Calculated properties

| crystal | space group | case | functional | remark | result | experimental value |
|---|---|---|---|---|---|---|
| Ag2Ga2Se3Po | C2 | neutral Po vacancy, 32-atom cell | PBEsol | - | calculated widest gap near the Fermi level 0.589 eV; calculated gap between filled and empty levels 0.589 eV | - |
| LiCuGa2Se4 | I-42m | - | LDA | - | calculated widest gap near the Fermi level 0.408 eV; calculated gap between filled and empty levels 0.408 eV | - |
| pyrite-type ZnO2 | - | iron-for-zinc substitution, with 6.25% iron | HSE06 | doubtful: the run may have ended in a false, metastable or unconverged electronic or spin state | calculated widest gap near the Fermi level 3.046 eV; calculated gap between filled and empty levels 3.046 eV; net spin moment of the cell 2 μB; largest spin moment on one atom 1.911 μB | ZnO2 (Pa-3): band gap 4.6 eV (nanostructure, optical absorption) |
| Ge3Si | Pmmn | Sn substituting for Si, 25% Sn | HSE06 | - | calculated widest gap near the Fermi level 0.609 eV; calculated gap between filled and empty levels 0.609 eV | - |
| HgZn2SSe2 | Imm2 | iodine-for-selenium substitution (next to 2 Hg and 2 Zn), 1/10 substitution | PBEsol | - | calculated widest gap near the Fermi level 0.390 eV; calculated gap between filled and empty levels 0.000 eV | - |
| HgZnO2 | I-42d | indium-for-mercury substitution, 1/8 substitution | HSE06 | - | calculated widest gap near the Fermi level 0.275 eV; calculated gap between filled and empty levels 0.000 eV | - |
| gamma-InSe | - | boron-for-selenium substitution (site 1 of 2), 1/14 substitution | HLE16 | - | calculated widest gap near the Fermi level 1.183 eV; calculated gap between filled and empty levels 0.000 eV | undoped InSe (rhombohedral, R3m): band gap 1.32 eV (indirect) |
| HfSnGe2O8 | C2/m | neutral oxygen vacancy (next to 2 Ge and 1 Sn), 36-site supercell | DD-RSH-CAM | - | calculated widest gap near the Fermi level 4.222 eV; calculated gap between filled and empty levels 4.222 eV | - |
| Pb10S9Se | C2/m | neutral sulfur vacancy (site 1 of 5), 40-site supercell | B3PW91 | - | calculated widest gap near the Fermi level 0.838 eV; calculated gap between filled and empty levels 0.838 eV | - |
| TiSnS4 | P-3m1 | - | LDA (VWN) | - | calculated widest gap near the Fermi level 0.254 eV; calculated gap between filled and empty levels 0.254 eV | - |
| CsNaTiO3 | Cmcm | selenium-for-oxygen substitution (6-fold site), 1/24 substitution | DD-r2SCANH | - | calculated widest gap near the Fermi level 5.535 eV; calculated gap between filled and empty levels 5.535 eV | - |
| CaSiN2 | I-42d | germanium-for-silicon substitution, 1/16 substitution | HSE06 | - | calculated widest gap near the Fermi level 5.384 eV; calculated gap between filled and empty levels 5.384 eV | undoped CaSiN2 (orthorhombic, Pbca): optical gap 4.16 eV (powder, diffuse reflection spectrum) |
| CaCuAs | P31m | - | HSE06 | - | calculated widest gap near the Fermi level 0.236 eV; calculated gap between filled and empty levels 0.236 eV | - |
| Ga4Al4N7P | Cm | neutral Ga-on-Al antisite (site 4 of 4), 32-atom cell | TASK | - | calculated widest gap near the Fermi level 0.848 eV; calculated gap between filled and empty levels 0.848 eV | - |
| CaIn2PbBr6 | R3 | neutral In vacancy (site 1 of 2), 30-atom cell | HSE06 | - | calculated widest gap near the Fermi level 1.913 eV; calculated gap between filled and empty levels 0.982 eV; net spin moment of the cell 1 μB; largest spin moment on one atom 0.396 μB | - |
| MgSb2F8 | - | neutral F vacancy (site 1 of 3) in a sheet, 33-atom cell | HSE06 | - | calculated widest gap near the Fermi level 2.766 eV; calculated gap between filled and empty levels 2.378 eV; net spin moment of the cell 1 μB; largest spin moment on one atom 0.171 μB | - |